Calculated properties

[r2SCAN+rVV10 with HSE06 band edges] Ba3W2O9(01-12)/CuGaS2(110) heterointerface: valence band lineup (Ba3W2O9 measured from CuGaS2) = -2.71 eV, conduction band lineup (Ba3W2O9 measured from CuGaS2) = 0.0286 eV
[r2SCAN+rVV10] Y2O3(110) covered by GaSb(110): work of separation = 0.554 J m⁻², closest atomic contact across the interface = 1.88 Å, dipole-induced potential shift at the interface = 1.38 eV
[r2SCAN+rVV10 with HSE06 band edges] Pnma NiSi(001) on R-3m CdCl2(0001) (remark: this method failed a lab check: a barrier's change between two metals on one substrate): n-type Schottky barrier = 0.602 eV, p-type Schottky barrier = 4.26 eV
[DFT (r2SCAN)] Mg2Ge2AsP3 [C2]: calculated density = 3.31 g/cm^3, energy relative to competing phases = 9 meV atom⁻¹, E_coh = 3.41 eV atom⁻¹
[DFT (r2SCAN)] a-HfO2 with a MgSi overlayer (remark: a learned potential made the glass; this method failed a lab check: effective work function on HfO₂): WF_eff = 3.44 eV
[HSE06 + spin-orbit coupling] In0.1875Ga0.8125P0.6875Sb0.3125/Al0.1875Ga0.8125P0.4375Sb0.5625 heterojunction, coherently strained to (001)-oriented InP: conduction band lineup (Al0.1875Ga0.8125P0.4375Sb0.5625 measured from In0.1875Ga0.8125P0.6875Sb0.3125) = 0.231 eV, valence band lineup (In0.1875Ga0.8125P0.6875Sb0.3125 measured from Al0.1875Ga0.8125P0.4375Sb0.5625) = -0.0204 eV, calculated Eg(In0.1875Ga0.8125P0.6875Sb0.3125) = 0.967 eV
[r2SCAN+rVV10] Sr2ZnN2(001) covered by tetragonal BaTiO3(100): work of separation = 3.38 J m⁻²
[r2SCAN+rVV10] Os(0001) covered by In(001), lattice match 2: work of separation = 2.92 J m⁻², closest atomic contact across the interface = 2.74 Å, contact potential = -1.41 eV
[r2SCAN+rVV10 with HSE06 band edges] Fd-3m TiW(110) [bcc (110)] on Pm-3m SrTiO3(110) (remark: this method failed a lab check: a barrier's change between two metals on one substrate): n-type Schottky barrier = 0.0888 eV, p-type Schottky barrier = 3.25 eV
[r2SCAN+rVV10] orthorhombic BaTiO3(100) covered by WN(10-12) (remark: this method failed a lab check: work of separation): work of separation = 2.97 J m⁻²
[r2SCAN+rVV10] R-3m BaGeF6(10-10) on Fm-3m NaF(100): work of separation = 0.320 J m⁻², closest atomic contact across the interface = 2.17 Å, dipole-induced potential shift at the interface = 0.997 eV
[r2SCAN+rVV10] BaPd(010) covered by tetragonal YSi2(001): work of separation = 1.45 J m⁻², closest atomic contact across the interface = 2.34 Å, contact potential = 2.41 eV
[DFT (r2SCAN)] Sc6Pd7Al16 [Fm-3m]: calculated density = 5.03 g/cm^3, energy relative to competing phases = 6 meV atom⁻¹, E_coh = 4.57 eV atom⁻¹, density of states at the Fermi energy = 0.49 per eV per atom
[r2SCAN+rVV10 with HSE06 band edges] BAs(110)/orthorhombic BaTiO3(010) heterointerface: valence band lineup (BAs measured from BaTiO3) = 3.15 eV, conduction band lineup (BAs measured from BaTiO3) = 1.38 eV
[r2SCAN+rVV10 with HSE06 band edges] Ag3PS4(010)/BaSe3(100) heterointerface: valence band lineup (Ag3PS4 measured from BaSe3) = 0.127 eV, conduction band lineup (Ag3PS4 measured from BaSe3) = 0.566 eV
[DFT (r2SCAN)] L21 Co2FeGa: magnetization M = 1.29 μB/atom; vs experimental value: saturation moment per atom 1.292 μB
[r2SCAN+rVV10] Fm-3m Pd(110) on R-3m TlErS2(0001): closest atomic contact across the interface = 2.51 Å, dipole-induced potential shift at the interface = 1.24 eV
[r2SCAN+rVV10 with HSE06 band edges] NiSi(001)/rhombohedral Al2O3(01-12) interface (remark: this method failed a lab check: a barrier's change between two metals on one substrate): n-type Schottky barrier = 3.81 eV, p-type Schottky barrier = 4.39 eV
[r2SCAN+rVV10] CaF2(111) covered by Ge(111): work of separation = 0.353 J m⁻², closest atomic contact across the interface = 3.31 Å, dipole-induced potential shift at the interface = 0.303 eV
[DFT (r2SCAN)] a-ZrO2 with a CrHf overlayer (remark: a learned potential made the glass): work function of the separated electrode = 3.64 eV, work of separation W_sep without relaxation = 3.77 J m⁻²
[r2SCAN+rVV10 with HSE06 band edges] F-43m GaN(110) on Amm2 KNbO3(010): valence band lineup (GaN measured from KNbO3) = 2.09 eV, conduction band lineup (GaN measured from KNbO3) = 1.80 eV
[r2SCAN+rVV10] RbErS2(10-14) covered by BaBiO3(111): work of separation = 1.03 J m⁻², closest atomic contact across the interface = 1.68 Å, dipole-induced potential shift at the interface = 0.00749 eV
[r2SCAN+rVV10] single-layer BiOI/Ni(100) interface: ideal work of separation (unrelaxed) = 0.842 J m⁻², interfacial spacing = 2.34 Å, work function Φ of the contact = 5.04 eV, vacuum level shift on adding the 2D layer = -0.760 eV
[G₀W₀@r2SCAN, before the exciton] Ba2InNbO6 [Fm-3m]: calculated Eg (G0W0, no excitonic correction) = 5.47 eV